orthorhombic GeS [Pnma], two-dimensional crystal, 2 layers thick by HSE06@PBE -> ionisation energy 5.2 eV [experiment: GeS (orthorhombic (GeS-type, Pnma)): ionisation energy 5.7 eV (photoemission)]
GaAs, (110) facet, 10.2 Å thick by GGA-PBE -> ionisation energy 4.9 eV [experiment: ionisation energy 5.5 eV (zinc blende, single crystal, (110) face, cleaved in UHV)]
CsRbPt3S4 [Fmm2], (110) surface, 5.5 Å film by r2SCAN meta-GGA -> ionisation energy 3.4 eV
YF3 [P-3m1], (10-10) facet, 17.0 Å thick by PBE0@PBE -> ionisation energy 11.2 eV
Mg2ZnCl6, Br substituting for Cl (next to 1 Mg and 2 Zn) in a sheet, 1 in 18 by DFT-LDA -> ionisation energy 7.9 eV
TiGe2O6 [C2], (001) facet, 5.9 Å thick by r2SCAN+rVV10 -> ionisation energy 8.1 eV
wurtzite AlP [P63mc], (11-20) surface, 15.5 Å film by DFT-LDA -> ionisation energy 5.8 eV
SnS [Pnma], (010) surface, 8.0 Å film by HSE06 hybrid DFT -> ionisation energy 5.5 eV [experiment: SnS (Pnma): ionisation energy 4.71 eV (single crystal, 300 K, XPS)]
CdCl2-type CoCl2 [R-3m], two-dimensional crystal, 3 layers thick by r2SCAN+rVV10 -> ionisation energy 6.9 eV
AlN [F-43m], (110) surface, 4.6 Å film by r2SCAN meta-GGA -> ionisation energy 5.4 eV [experiment: AlN (P63mc): ionisation energy 9.5 eV (air-exposed epitaxial film, unchanged after sputter and anneal, synchrotron ARUPS)]
alpha-NaFeO2-type KBiS2, (11-20) facet, 12.3 Å thick by RPBE -> ionisation energy 4.3 eV
In2GaAl3P3As3 [Cm], (010) facet, 6.1 Å thick by PBEsol+D3(BJ) -> ionisation energy 5.3 eV
ordered W0.5Mo0.5O3 [Pmc21], two-dimensional crystal, 1 monolayer by RPBE (remark: doubtful) -> ionisation energy 8.6 eV
In3As2Sb [I-4m2], (100) facet, 4.4 Å thick by HSE06 hybrid DFT -> ionisation energy 5.2 eV
BN [F-43m], (110) surface, 12.8 Å film by r2SCAN meta-GGA -> ionisation energy 6.9 eV
InAs, (110) film, about 9 Å thick by GGA-PBE -> ionisation energy 4.9 eV
1T-HfSe2 [P-3m1], sheet, 4 layers by optB88-vdW -> ionisation energy 5.8 eV
ordered Hf0.75Zr0.25Se2 [P2/m], two-dimensional crystal, 1 monolayer by rev-vdW-DF2 -> ionisation energy 5.8 eV
scheelite-type PbWO4 [I41/a], (001) surface, 11.9 Å film by GGA-PBE -> ionisation energy 7.2 eV
wurtzite ZnTe, (11-20) facet, 4.3 Å thick by DFT-LDA -> ionisation energy 5.8 eV [experiment: ZnTe (cubic): ionisation energy 5.76 eV (298 K, photoelectric threshold)]
zinc-blende InP [F-43m], (110) surface, 8.3 Å film by HSEsol -> ionisation energy 5.7 eV [experiment: ionisation energy 5.68 eV (single crystal, (110) face, photoelectric threshold)]
3R-WS2 [R3m], sheet, 1 layer by DFT-LDA -> ionisation energy 5.7 eV [experiment: WS2 (R3m): ionisation energy 5.74 eV (film, 1 layer)]
NaCl, (001) facet, 11.2 Å thick by vdW-DF-cx -> ionisation energy 6.4 eV [experiment: NaCl (Fm-3m): ionisation energy 8.54 eV (photoelectric threshold)]
InGa2P2As [Cm], (010) facet, 4.0 Å thick by r2SCAN meta-GGA -> ionisation energy 5.6 eV